DFT results

BaZnGe (barium zinc germanide) [P6₃/mmc, no. 194] by r²SCAN => density of states within about 0.2 eV of the Fermi level 0.194 states/eV per atom
CoIrGe₂ (cobalt iridium germanide) [Pmn2₁, no. 31], uniaxially strained by -1% along [010] by LDA => density of states within about 0.2 eV of the Fermi level 0.746 states/eV per atom
Zr₆ZnP₂ (zirconium zinc phosphide) [P6̄2m, no. 189] by MS2 => density of states within about 0.2 eV of the Fermi level 0.790 states/eV per atom
intermetallic CaLa₂Mg [P4mm, no. 99], fixed CaLa₂Zn cell by PBEsol => density of states within about 0.2 eV of the Fermi level 1.114 states/eV per atom, mean Fermi velocity 2.896 10⁵ m/s, Drude plasma energy (mean over directions) 3.681 eV, Drude plasma energy (in the basal plane) 3.897 eV, Drude plasma energy (along c) 3.206 eV, resistivity times mean free path, ρλ (mean over directions) 15.36 10⁻¹⁶ Ω m²
HgScAu₂Si₂ (mercury scandium gold silicide) [P6̄m2, no. 187], (0001) plane strained biaxially by +3% by LDA => density of states within about 0.2 eV of the Fermi level 0.308 states/eV per atom, energy relative to the unstrained cell 18.13 meV/atom, mean in-plane stress, positive in tension 5.593 GPa
ThCr2Si2-type LaCo2P2 [I4/mmm] by HSE06 => density of states within about 0.2 eV of the Fermi level 0.442 states/eV per atom, spin polarisation near the Fermi level 7.28 %, largest spin moment on one atom 0.947 μB [experiment: ordered moment = 0.4 μB (tetragonal, for Co)]
Sr₂NiCuAs₂ (strontium nickel copper arsenide) [P6̄m2, no. 187] by HISS => density of states within about 0.2 eV of the Fermi level 0.184 states/eV per atom, shear modulus (Hill average) 37.58 GPa, Young's modulus (Hill average) 95.37 GPa, elastic constant C11 135.0 GPa, elastic constant C12 68.09 GPa, elastic constant C13 30.44 GPa
Ba2IrCu [R3m], at 2 GPa by r2SCAN+D3(BJ) => density of states within about 0.2 eV of the Fermi level 0.394 states/eV per atom